DFT results

TaNbP2 in Imm2, +2.4% biaxial strain in the (010) plane, other dimensions held by r2SCAN (remark: without LO-TO splitting) → highest optical phonon frequency at Γ 378 cm-1
PbHgSeTe in R3m by PET-OMAD-S (machine-learned potential) (remark: without LO-TO splitting) → highest optical phonon frequency at Γ 148 cm-1
CoNiSi4 in P4/mmm by LDA (remark: without LO-TO splitting) → highest optical phonon frequency at Γ 442 cm-1
wurtzite BN by PBEsol (remark: without LO-TO splitting) → highest optical phonon frequency at Γ 1119 cm-1; vs observed: BN (hexagonal layered (h-BN), P63/mmc): highest zone-centre phonon = 1365 cm⁻¹ (powder, Raman spectroscopy)